DFT results

Ga substituting for Ge (site 3 of 12) in Ge3Si [Pm] (1 in 24) was studied in HSE06, where its computed largest spacing between adjacent energy levels near the Fermi level equals 0.561 eV and its computed ε(lowest unoccupied) − ε(highest occupied) equals 0.000 eV.

Within DD-r2SCANH, AlAs$_{3}$BGa [No. 8] is found to have a computed largest spacing between adjacent energy levels near the Fermi level of 1.394 eV and a computed ε(lowest unoccupied) − ε(highest occupied) of 1.394 eV.

Nitrogen at the oxygen position (NO) (5-fold site) in α-Na$_{2}$O$_{4}$U (12.5% N doping) was studied in PBEsol (remark: doubtful: the cells may be in different spin or electronic states, so their differences needn't come from the stated change), where its computed largest spacing between adjacent energy levels near the Fermi level equals 1.280 eV.

Nitrogen at the oxygen position (NO) (1-fold site) in MoO$_{5}$P [No. 85] (10% N doping) was studied in HSE06@PBE (remark: doubtful), where its computed largest spacing between adjacent energy levels near the Fermi level equals 2.024 eV.

Within DSH, a neutral tellurium-site vacancy (VTe) (site 2 of 3) in SSe$_{4}$Te$_{3}$Zn$_{8}$ [No. 6] (supercell of 32 atoms) is found to have a computed largest spacing between adjacent energy levels near the Fermi level of 1.883 eV and a computed ε(lowest unoccupied) − ε(highest occupied) of 1.883 eV.

Within LDA, Al$_{3}$As$_{4}$Ga [No. 8] is found to have a computed largest spacing between adjacent energy levels near the Fermi level of 1.278 eV and a computed ε(lowest unoccupied) − ε(highest occupied) of 1.278 eV. Experimentally, Ga0.25Al0.75As (alloy, F-43m) has a band gap of 2.0 eV (300 K, indirect, Schottky barrier photoresponse).

Within HSE06, Al substituting for Ta in ferroelectric LiTaO3 [R3c] (1 in 8) is found to have a computed largest spacing between adjacent energy levels near the Fermi level of 2.772 eV, a computed ε(lowest unoccupied) − ε(highest occupied) of 1.623 eV, a net μ$_{spin}$ per cell of 2 Bohr magnetons and a largest single-site spin moment (m$_{max}$) of 0.531 Bohr magnetons. Measurements on undoped LiTaO3 (R3c) find a band gap of 4.53 eV (powder, diffuse reflectance).

Neutral antisite gallium on the indium sublattice (GaIn) (site 1 of 2) in Ga$_{5}$In$_{2}$Sb$_{7}$ [No. 1] (supercell of 28 atoms) was studied in r2SCAN+D3(BJ), where its computed largest spacing between adjacent energy levels near the Fermi level equals 0.249 eV and its computed ε(lowest unoccupied) − ε(highest occupied) equals 0.249 eV.

N substituting for C (site 3 of 3) in Si3C [R3] (1 in 12) was studied in PBEsol (remark: doubtful: a missing or small moment may come from starting with too little spin, or none), where its computed largest spacing between adjacent energy levels near the Fermi level equals 0.240 eV and its computed ε(lowest unoccupied) − ε(highest occupied) equals 0.000 eV.

Hf2TiS2Se4 [P3m1] was studied in SCAN0, where its computed largest spacing between adjacent energy levels near the Fermi level equals 1.438 eV and its computed ε(lowest unoccupied) − ε(highest occupied) equals 1.438 eV.

Al$_{7}$As$_{2}$InP$_{6}$ [No. 8] was studied in LAK, where its computed largest spacing between adjacent energy levels near the Fermi level equals 2.148 eV and its computed ε(lowest unoccupied) − ε(highest occupied) equals 2.148 eV.

Within HSE06, Mg3Cd3Zn2S8 [P-4] is found to have a computed largest spacing between adjacent energy levels near the Fermi level of 3.171 eV and a computed ε(lowest unoccupied) − ε(highest occupied) of 3.171 eV.

Mercury at the bismuth position (HgBi) in Bi$_{2}$GeTe$_{4}$ [No. 166] (25% Hg doping) was studied in rVV10, where its computed largest spacing between adjacent energy levels near the Fermi level equals 0.308 eV and its computed ε(lowest unoccupied) − ε(highest occupied) equals 0.000 eV. Experimentally, undoped Bi2GeTe4 (R-3m) has a band gap of 0.18 eV.

Neutral antisite phosphorus on the arsenic sublattice (PAs) (site 2 of 3) in Al$_{2}$As$_{3}$In$_{4}$P$_{3}$ [No. 146] (supercell of 24 atoms) was studied in PBEsol, where its computed largest spacing between adjacent energy levels near the Fermi level equals 0.636 eV and its computed ε(lowest unoccupied) − ε(highest occupied) equals 0.636 eV.

A neutral Fe vacancy in LiTl2FeF6 [Fm-3m] (40-atom cell) was studied in DD-r2SCANH, where its computed largest spacing between adjacent energy levels near the Fermi level equals 2.633 eV, its computed ε(lowest unoccupied) − ε(highest occupied) equals 2.633 eV, its net μ$_{spin}$ per cell equals 14 Bohr magnetons and its largest single-site spin moment (m$_{max}$) equals 4.331 Bohr magnetons.

Within GW (G₀W₀@HSE06), Co substituting for In in spinel CdIn2O4 [Fd-3m] (25% Co) is found to have a computed largest spacing between adjacent energy levels near the Fermi level of 2.770 eV and a computed ε(lowest unoccupied) − ε(highest occupied) of 2.770 eV.